Calculated properties

SnSi3O8 [Cmmm, No. 65] (+1.2% [100] uniaxial strain) was studied in HSE06@PBE, where its computed band gap equals 5.32 eV.

Experimentally, unstrained RuSi (P213) has a band gap of 0.26 eV (electrical transport). B2 RuSi (biaxially strained by +3% in the (110) plane) was studied in PBEsol, where its computed band gap equals 0.00 eV.

Experimentally, Pt (Fm-3m) has a band gap of 0 eV (a metal, no gap). hcp Pt [P6_3/mmc, No. 194] was studied in optB88-vdW, where its computed band gap equals 0.00 eV.

Within r2SCAN, Li2AgPd [Fm-3m, No. 225] is found to have a computed band gap of 0.00 eV.

ZrTi6PtSi8 [Pm, No. 6] (+1.5% [001] uniaxial strain) was studied in PBEsol, where its computed band gap equals 0.00 eV.

KLaZrTiO6 [I-4] (+3% biaxial strain in the (001) plane, other dimensions held) was studied in HSE03, where its computed band gap equals 3.56 eV.

CoAuSn8 [C222] (-1% uniaxial strain along [100]) was studied in PBE, where its computed band gap equals 0.00 eV.

Experimentally, SrCu2Sb2 (P4/nmm) has a band gap of 0 eV (a metal, no gap). SrCu2Sb2 [P-4m2, No. 115] was studied in PBE, where its computed band gap equals 0.00 eV.

Within r2SCAN+rVV10, AcH2 [Fm-3m, No. 225] (-0.75% [111] uniaxial strain) is found to have a computed band gap of 0.00 eV.

In the lab, Zr2N2S (P63/mmc) shows an optical gap of 2.9 eV (film, nanostructure, 99 nm, ellipsometry). Zr2N2S [P6_3/mmc, No. 194] was studied in HSE06@PBE, where its computed band gap equals 1.64 eV.

CsH2AsO4 [P2_1/m, No. 11] (+0.5% [100] uniaxial strain) was studied in PBE, where its computed band gap equals 3.78 eV.

Pt2NiAg2Cu7 [Pmm2, No. 25] (biaxially strained by +2% in the (001) plane) was studied in r2SCAN, where its computed band gap equals 0.00 eV.